Computed values

[AM05] Na2LiSbSe4 in I-4: mean electronic dielectric constant ε_∞ = 5.508, direction-averaged n(0) = 2.347
[rVV10] Pd2Sn2SeS5 in No. 8: bulk modulus B_0 = 30 GPa
[DFT (PBEsol)] Ca2LaNbO6 in I4/m: volume per atom = 14 Å3/atom
[r2SCAN meta-GGA] Ge2Sn4SiC in No. 38, uniaxial strain ε = -1.6% along [100]: volume per atom = 25 Å3/atom
[DFT-LDA] YAuC2 in No. 38 (remark: doubtful: it relaxed to a cell whose proportions differ from the given one's by over 8%): density of electronic states g(E) within roughly 0.2 eV on either side of the Fermi level = 0.258 states/eV per atom, avg. Fermi velocity v_F = 4.984 10⁵ m/s
[r2SCAN meta-GGA] Cs2Rb2TlBr5 in No. 5: mean electronic dielectric constant ε_∞ = 2.727, direction-averaged n(0) = 1.651
[BEEF-vdW] Cs2HgI in No. 63, at the lattice parameters of Cs2HgBr: calculated E_g = 0.0 eV
[r2SCAN+D3(BJ)] BiSbTe5 in No. 8, uniaxial strain ε = -1% along [010]: frequency of the lowest Γ-point optical mode (negative values denote imaginary frequencies) = 32.38 cm^-1
[HSE06 hybrid DFT] In2GaAs3 in No. 119: calculated E_g (direct) = 0.500 eV
[HISS+SOC] Ra3BaO4 in No. 65, at the lattice parameters of Ra3SrO4: calculated E_g (direct) = 3.130 eV
[AM05] Cu2ZrSeS2 in No. 8 (remark: doubtful: it includes the strain energy of another functional's geometry): ΔH_f = -0.8 eV per atom
[GLLB-SC] rock-salt MgSe, uniaxial strain ε = -1.5% along [111]: calculated E_g = 3.8 eV; vs observed: unstrained MgSe (zinc blende, F-43m): band gap 4.05 eV (300 K)
[GFN1-xTB (tight binding)] InGaAl3P5 in No. 44, biaxially strained by +1% in the (001) plane: volume per atom = 23 Å3/atom
[r2SCAN meta-GGA] CoGe in No. 62, biaxially strained by -2% in the (010) plane: length of lattice vector a = 5.247 Å, length of lattice vector b = 3.267 Å, unit-cell parameter c = 5.972 Å, volumetric mass density = 8.536 g/cm^3, mean distance to the closest neighbouring atom = 2.317 Å, minimum first-shell distance around Co = 2.317 Å; vs observed: unstrained CoGe (Ni3Sn4 type, C2/m): density 8.24 g/cm³ (pycnometric)
[HSE06 hybrid DFT] Ba2LaBiO6 in C2/m: calculated E_g (direct) = 3.713 eV; vs observed: band gap 1.6 eV (optical absorption)
[mTASK] Sr2Ta2O7 in C2/m: calculated E_g (direct) = 6.143 eV; vs observed: Sr2Ta2O7 (Cmcm): band gap 4.6 eV
[PET-OMat-S (machine-learned potential)] La2PtPdP2 in No. 187, (0001)-plane biaxial strain: +2%, cell clamped out of plane: frequency of the lowest Γ-point optical mode (negative values denote imaginary frequencies) = 66.09 cm^-1
[optPBE-vdW] Zn2InHgAl2 in No. 99: energy relative to the composition-weighted average of ZnInAl and ZnHgAl in their P4/nmm forms = 0.446 meV atom⁻¹
[PBEsol+DMFT] Ti3Ni2Ag3 in No. 189: largest paramagnetic-state d-shell local moment at long times = 0.245 μ_B, largest unscreened (instantaneous) d-shell local moment = 1.670 μ_B, quasi-particle mass in units of the bare band mass = 1.276
[HSE06 hybrid DFT] HfTiC in No. 31: calculated E_g = 0.0 eV
[DFT (PBEsol)] AlBAs2 in No. 160, external pressure of 20 GPa (remark: without LO-TO splitting): maximum zone-center phonon frequency (no LO-TO splitting) = 740 cm^-1
[DFT (PBEsol)] HgMgZn2SeTe3 in No. 6: volume per atom = 29 Å3/atom
[DFT (PBEsol)] Ga3AlN3Sb in Cm, on the lattice of In3AlN3Sb: density of electronic states g(E) within roughly 0.2 eV on either side of the Fermi level = 0.101 states/eV per atom
[HSE06 hybrid DFT] InGa3P3Sb in No. 6: length of lattice vector a = 7.036 Å, length of lattice vector b = 4.063 Å, unit-cell parameter c = 7.056 Å, volumetric mass density = 4.708 g/cm^3, mean distance to the closest neighbouring atom = 2.428 Å, ∠(a, c) of the conventional cell = 109.6 degrees